{"formula": "AgCuAl2Te4", "sg": "I-4", "xc": "r2SCAN with independent particles and HSE06's gap, at long wavelengths", "long-wavelength birefringence in the independent-particle approximation": 0.018, "index of refraction n(λ → ∞) at the independent-particle level": 2.75}
{"formula": "Mg₃Cr₂O₇", "sg": "#36", "xc": "Boltzmann equation in r2SCAN+U", "remark": "without scattering by spins", "κL,max/κL,min at 300 K from the r²SCAN+U phonon BTE": 1.17, "minimum over directions of the lattice thermal conductivity κl at 300 K from Boltzmann transport using r2SCAN with a Hubbard U correction [W m⁻¹ K⁻¹]": 4.73, "average κ_lat (r2SCAN+U, 300 K) [W m⁻¹ K⁻¹]": 5.24}
{"formula": "Lu₆WO₁₂", "sg": "#148", "xc": "hybrid DFT (HSE06)", "calculated Eg^dir [eV]": 4.59, "calculated band gap including spin-orbit coupling [eV]": 4.40, "D_calc [g cm⁻³]": 9.68, "energy relative to competing phases [meV atom⁻¹]": -8}
{"formula": "CaCo₂O₄", "sg": "#62", "xc": "r2SCAN, Reuss's bound at 300 K", "Reuss bulk modulus KR at 300 K (r2SCAN) [GPa]": 206.3}
{"formula": "Ta₆Mo₅Ir", "sg": "#71", "xc": "the bands' velocities (r2SCAN, with PBEsol's spin-orbit correction)", "r2SCAN plasma frequency [eV]": 5.24}
{"formula": "MgBeSe₂", "sg": "#122", "xc": "hybrid DFT (HSE06)", "formation energy [eV per atom]": -1.1}
{"formula": "K2Mg3SiP4", "sg": "C222", "xc": "derived from AMSET without the carriers' screening of phonons (r2SCAN's bands fitted to HSE06's, with spin-orbit coupling), and from the phonons' Boltzmann equation (r2SCAN)", "figure of merit zT at 900 K and optimal hole doping, with κl scaled from its 300 K value": 0.526}
{"formula": "Ce₃GeTe₂", "sg": "#12", "case": "(111) facet", "xc": "DFT (r2SCAN)", "WF [eV]": 2.9}
{"formula": "InNb₃O₉", "sg": "#7", "xc": "r2SCAN+rVV10", "net magnetization [μ_B/atom]": 0.0}
{"formula": "Co₇Ge", "sg": "#25", "case": "(100) facet", "xc": "DFT (r2SCAN)", "E_surf [J m⁻²]": 1.9}
{"formula": "Sr₂IrO₄", "sg": "#139", "xc": "DFT (r2SCAN)", "remark": "the magnetic order is undecided", "net magnetization [μ_B/atom]": 0.1, "measured": "Sr2IrO4 (I41/acd): saturation moment per atom 0.02 μB (weak ferromagnetic moment from spin canting, approximate)"}
{"formula": "B4 MgS", "xc": "DFT (r2SCAN)", "bulk modulus [GPa]": 60, "measured": "MgS (Fm-3m): bulk modulus 78.9 GPa (powder, high-pressure equation of state)"}
{"formula": "Ca₄GaSn₃", "sg": "#25", "xc": "r2SCAN+rVV10", "D_calc [g cm⁻³]": 4.20, "energy relative to competing phases [meV atom⁻¹]": 10, "cohesive energy [eV per atom]": 3.52, "total density of states (TDOS) at EF [per eV per atom]": 0.25}
{"formula": "CoRu₃", "sg": "#194", "xc": "DFT-LDA", "net magnetization [μ_B/atom]": 0.0}
{"formula": "BaAgZn", "sg": "#194", "xc": "DFT (r2SCAN)", "bulk modulus [GPa]": 34}
{"formula": "ordered ZnTe₀.₂Se₀.₈", "sg": "#119", "xc": "DFT (r2SCAN)", "formation energy [eV per atom]": -0.8}
{"formula": "RhSbS", "sg": "#198", "xc": "r2SCAN+D4", "D_calc [g cm⁻³]": 7.72, "energy relative to competing phases [meV atom⁻¹]": -136, "measured": "density 7.79 g/cm³ (pyrite type, 298 K, ordered, X-ray density)"}
{"formula": "SrSn3S4", "sg": "Pm", "xc": "r2SCAN with independent particles and HSE06's gap, where absorption reaches 1 per μm", "photon energy at which the absorption coefficient reaches 1 μm⁻¹ [eV]": 1.17}
{"formula": "Sc₅TeSe₅", "sg": "#12", "case": "(010) facet", "xc": "DFT (r2SCAN)", "E_surf [J m⁻²]": 0.4}
{"formula": "Al₄SiO₈", "sg": "#12", "xc": "r2SCAN+rVV10", "lattice thermal conductivity κa at 300 K from r2SCAN BTE calculations [W m⁻¹ K⁻¹]": 17.83, "lattice thermal conductivity along the b axis at 300 K (BTE, r2SCAN) [W m⁻¹ K⁻¹]": 42.87, "lattice contribution to the c-axis thermal conductivity at 300 K from Boltzmann transport theory at the r2SCAN level [W m⁻¹ K⁻¹]": 23.78, "Λ50 at 300 K (phonon BTE, r2SCAN) [nm]": 50.4, "Tr(κL)/3 of the isotopically pure material at 300 K (BTE, r2SCAN functional) [W m⁻¹ K⁻¹]": 28.96, "four-phonon contribution to the total scattering rate of heat-carrying phonons at 300 K (BTE, r2SCAN) [%]": 3.4}
{"formula": "RhPBr2", "sg": "C2/m", "xc": "HSE06+D3", "formation energy [eV per atom]": -0.4}
{"formula": "HfTa₃C₄", "sg": "#166", "xc": "DFT (r2SCAN)", "D_calc [g cm⁻³]": 14.00, "energy relative to competing phases [meV atom⁻¹]": 2, "cohesive energy [eV per atom]": 8.38, "total density of states (TDOS) at EF [per eV per atom]": 0.27}
{"formula": "ordered In₀.₅Al₀.₅Sb", "sg": "#115", "xc": "strained cells' levels (r2SCAN, without spin-orbit coupling)", "CBM deformation potential E_def [eV]": 7.3}
{"formula": "BaCuO₂", "sg": "#63", "xc": "r2SCAN+U", "D_calc [g cm⁻³]": 5.86, "energy relative to competing phases [meV atom⁻¹]": -25}
{"formula": "tetradymite-type Sb₂Te₂Se", "xc": "r2SCAN+D4", "atomic volume [Å^3/atom]": 31, "measured": "volume 30.32 Å³/atom (302 K, diffraction)"}
{"formula": "Mg₃MoN₄", "sg": "#31", "xc": "HSE06 with spin-orbit coupling, on the junction's k-mesh", "calculated band gap of the junction material with spin-orbit coupling [eV]": 4.24}
{"formula": "AgAlTe2", "sg": "I-42d", "xc": "Boltzmann equation in r2SCAN", "fractional contribution of intermode tunnelling to κph at T = 300 K from the phonon Boltzmann equation in r2SCAN [%]": 4.89, "ratio of maximum to minimum directional lattice thermal conductivity at 300 K from the Boltzmann transport equation with the r2SCAN functional": 1.05, "κ_lat along the lowest-conductivity axis (T = 300 K, BTE, r²SCAN) [W m⁻¹ K⁻¹]": 1.59, "mean relative phonon linewidth at 300 K (BTE, r2SCAN) [%]": 2.55, "average κL (r2SCAN, 300 K) [W m⁻¹ K⁻¹]": 1.6}
{"formula": "CdTe", "sg": "#216", "case": "temperature: 300", "xc": "Boltzmann equation in PET-MAD, on a structure that the potential relaxed and DFT didn't", "average κL at 300 K (MLIP, BTE) [W m⁻¹ K⁻¹]": 5.61, "κph at 300 K along the most thermally conductive direction, from the BTE using a machine learning potential (MLP) [W m⁻¹ K⁻¹]": 5.61, "smallest eigenvalue of κ_lat (ML potential, phonon BTE, T = 300 K) [W m⁻¹ K⁻¹]": 5.61, "max/min LTC anisotropy at 300 K (MLIP-BTE)": 1.00, "average isotopically pure lattice thermal conductivity at 300 K (BTE, machine-learning potential) [W m⁻¹ K⁻¹]": 5.74, "phonon ⟨Γ/ω⟩ at 300 K (MLIP, BTE) [%]": 3.18, "measured": "thermal conductivity 0.06 W/(cm K) (298 K, approximate value)"}
{"formula": "Li₄SrCa₂Si₂N₆", "sg": "#12", "xc": "DFT (r2SCAN)", "shear modulus [GPa]": 73, "Young's modulus E [GPa]": 179}
{"formula": "CuIn₂AsTe₂", "sg": "#8", "case": "carriers: electrons", "xc": "hybrid DFT (HSE06)", "min[E_CB2(k) − E_CB1(k)] for k near the CBM (HSE06, up to 5 eV) [eV]": 1.78}
{"formula": "Li₇SbO₆", "sg": "#146", "xc": "DFT (r2SCAN)", "D_calc [g cm⁻³]": 3.45, "energy relative to competing phases [meV atom⁻¹]": 23, "cohesive energy [eV per atom]": 4.19}
{"formula": "Ca₄MnO₅", "sg": "#87", "xc": "r2SCAN+U", "remark": "without LO-TO splitting", "highest-frequency Γ mode without LO–TO splitting [cm^-1]": 432}